- Nb₃N (Pnma), substitutional hafnium impurity at the niobium site (Hf_Nb) (14-fold site), 1/24 substitution: DFT-HSE06 substitution energy -0.16 eV
- Cd₄HgS₄Se (Imm2): DFT-r2SCAN hole mass (harmonic mean over directions) 0.319 m_e
- Pt₃Ag₅ (R-3m): DFT-r2SCAN lattice constant a 5.643 Å, lattice constant c 14.17 Å
- WMo2STe3Se2 (Cm): HSE12 (remark: doubtful: it includes the strain energy of another functional's geometry) energy of mixing from WMo2SSe5 and WMo2STe5 in the Cm structure 4.014 meV/atom
- (1 1 0) MgTiIrGa surface (F-43m), 19.7 Å slab: r2SCAN+D3(BJ)+SOC work function 4.01 eV
- Ag₂MnSnS₄ (I-42m), substitutional cobalt impurity at the silver site (Co_Ag), 1/8 substitution: MACE-MPA-0+D3(BJ) (machine-learned potential) substitution energy 0.23 eV
- Ni₂B (I4/mcm): PET-OMat-S (machine-learned potential) volume 8.7 Å³ per atom [experiment: volume 8.82 Å³/atom (diffraction)]
- (0 0 1) FeCo₄Ni₄ surface (I4/mmm), 3.5 Å slab: DFT-r2SCAN work function 4.64 eV
- (11-20) MgZn₂SSe₂ surface (P3m1), 4.0 Å slab: DFT-HSE06 ionization potential 6.64 eV
- KIrSe2 (R-3m): DFT-PBEsol (remark: doubtful) hole mass (harmonic mean over directions) 0.797 m_e
- (10-11) TaCo₆Ge₆ surface (P6/mmm), 11.2 Å slab: DFT-PBEsol work function 4.91 eV
- Ni₁₀SnSiSe₄ (Cmmm): r2SCAN-L (remark: doubtful: it includes the strain energy of another functional's geometry) energy of formation -0.31 eV per atom